DFT results

ZnAsS3 (C2/m) by HSE06+D3(BJ) -> wavenumber of the lowest-lying optical phonon at the Brillouin zone centre (negative if imaginary) 52.88 cm-1
LuBrI2 (P21/m), -1.5% biaxial strain in the (010) plane by rVV10 -> wavenumber of the lowest-lying optical phonon at the Brillouin zone centre (negative if imaginary) 37.97 cm-1
Sc5FeTe6 (P-31m) by r2SCAN (remark: doubtful: the run may have ended in a false, metastable or unconverged electronic or spin state) -> wavenumber of the lowest-lying optical phonon at the Brillouin zone centre (negative if imaginary) -171.0 cm-1
YZn2Al (R-3m) by r2SCAN -> cell volume per atom 19.4 A^3/atom
Ca3Al4Sn2 (P-62m) by WC (remark: doubtful: it includes the strain energy of another functional's geometry) -> E_form -0.46 eV atom⁻¹
SrAgSi3 (I4mm), -1.2% (110) biaxial strain by r²SCAN+D3(BJ) -> cell volume per atom 19.1 A^3/atom
YScLu4Ta2O14 (C2/m) by GAM -> cell volume per atom 13.1 A^3/atom
HgPb2I2Cl2 (Cm) by SOGGA11 -> conduction-band effective mass 0.33 mₑ
BaIn2P2 (P63/mmc) by optB86b-vdW (remark: doubtful: it includes the strain energy of another functional's geometry) -> E_form -0.62 eV atom⁻¹
Rb2ZrCl4Br2 (I4/mmm) by HSE06 -> theoretical bandgap 4.32 eV [lab value: Rb2ZrCl4Br2 (alloy, Fm-3m): optical gap 3.78 eV (optical band gap)]
Ti3ZnCo2 (P4/mmm) by PBEsol -> DOS near EF (about ±0.2 eV) 1.006 states/eV per atom, Hill-averaged shear modulus GH 49.53 GPa, Young's modulus (Voigt–Reuss–Hill average) 135.2 GPa, elastic stiffness constant C11 217.3 GPa, elastic stiffness constant C12 146.2 GPa, elastic stiffness constant C13 143.4 GPa
Y3AlIn2O9 (Cc) by PBEsol -> conduction-band effective mass 0.41 mₑ
cadmium diarsenide (I4122), uniaxial strain ε = -0.8% along [110] by r2SCAN -> total energy per atom referenced to zero strain 0.436 meV/atom, uniaxial stress σ (positive in tension) -0.552 GPa
Hf3MoN4 (Pmm2) by PET-OMAD-S (machine-learned potential) -> Hill-averaged shear modulus GH 146.0 GPa, Young's modulus (Voigt–Reuss–Hill average) 369.8 GPa, Hill-averaged Poisson ratio 0.267, longitudinal sound velocity vl (polycrystalline) 5.928 km s⁻¹, transverse acoustic velocity vT in polycrystalline form 3.343 km s⁻¹, θD from elastic constants 498.9 K
KIrS2 (R3m) by PBEsol -> directionally averaged hole effective mass (harmonic mean) 0.957 mₑ, Hill-averaged shear modulus GH 40.04 GPa, Young's modulus (Voigt–Reuss–Hill average) 102.3 GPa, elastic stiffness constant C11 169.3 GPa, elastic stiffness constant C12 60.90 GPa
Sr2CaZn3 (P4/mmm) by revTPSS -> DOS near EF (about ±0.2 eV) 0.675 states/eV per atom
CrCu3Se4 (P-43m) by PBEsol -> magnetization M 0.12 Bohr magnetons per atom
VPd7 (Fm-3m) by HSE06 -> wavenumber of the lowest-lying optical phonon at the Brillouin zone centre (negative if imaginary) 83.56 cm-1
LiCu2VS4 (P-42m) by LDA -> bulk elastic modulus 32 GPa
Bi3SbSe6 (R3m) by LDA -> cell volume per atom 26.8 A^3/atom
InGa4AlSb6 (P3m1) by PBEsol -> E_form -0.10 eV atom⁻¹
ceria (CeO2) (Fm-3m), +0.5% (111) biaxial strain by PBEsol -> wavenumber of the lowest-lying optical phonon at the Brillouin zone centre (negative if imaginary) 274.3 cm-1, directionally averaged lattice thermal conductivity κL at room temperature 14.62 W/mK, κ_lat ⊥ c at room temperature 14.43 W/mK, lattice contribution to the c-axis thermal conductivity at room temperature 15.01 W/mK, directionally averaged lattice thermal conductivity at room temperature without isotope scattering 14.64 W/mK [lab value: unstrained CeO2 (Fm-3m): thermal conductivity 10.8 W/(m K) (300 K), thermal conductivity 12 W/(m K) (ceramic, 300 K), thermal conductivity 12.1 W/(m K) (typical insulator ceramic)]
ordered Ta0.5Nb0.5Si2 (Cm) by MS2 (remark: doubtful: it includes the strain energy of another functional's geometry) -> E_form 0.04 eV atom⁻¹
Sr3CaO4 (Cmmm) by r²SCAN+D3(BJ)-ATM -> orientationally averaged electronic relative permittivity εr,∞ 3.534, polarization-averaged long-wavelength refractive index 1.880
NbIr2Cu (P4/mmm) by SevenNet-0 (machine-learned potential) -> Hill-averaged shear modulus GH 53.70 GPa, Young's modulus (Voigt–Reuss–Hill average) 151.0 GPa, elastic stiffness constant C11 321.7 GPa, elastic stiffness constant C12 201.8 GPa, elastic stiffness constant C13 258.1 GPa, elastic stiffness constant C33 386.4 GPa
Zr2NbC2N (P-3m1) by PBEsol -> ab-plane ρ × λ 11.49 10⁻¹⁶ Ω m², product of resistivity and electron mean free path along the c direction 18.52 10⁻¹⁶ Ω m², Hill-averaged Poisson ratio 0.219, longitudinal sound velocity vl (polycrystalline) 8.429 km s⁻¹, transverse acoustic velocity vT in polycrystalline form 5.058 km s⁻¹, θD from elastic constants 731.0 K
nickel trialuminide (Cmcm) by PET-MAD-S 1.6 (machine-learned potential) -> cell volume per atom 14.4 A^3/atom
Cd4S2SeTe (Cm) by TPSSh -> theoretical direct gap Eg,dir 1.291 eV
BeSe2 (Pa-3) by N12 (remark: without LO-TO splitting) -> top zone-centre optical mode 353 cm-1
Lu3ScTi2Co6 (Cm) by PBEsol -> density ρ 9.473 g/cm^3, average nearest-neighbor distance ⟨dNN⟩ 2.559 Å, lattice parameter a 8.813 Å, b 6.130 Å, cell length c 6.970 Å, β (conventional cell) 108.4 deg
Gd2O3 (C2/m), on the lattice of In2O3 by PET-OMat-S (machine-learned potential) (remark: without LO-TO splitting) -> top zone-centre optical mode 683 cm-1 [lab value: unstrained Gd2O3 (Ia-3): highest zone-centre phonon 569 cm⁻¹ (powder, Raman)]
ruthenium (Cmcm) by PBEsol -> theoretical bandgap 0.00 eV [lab value: Ru (phase not stated): band gap 0 eV (a metal, no gap)]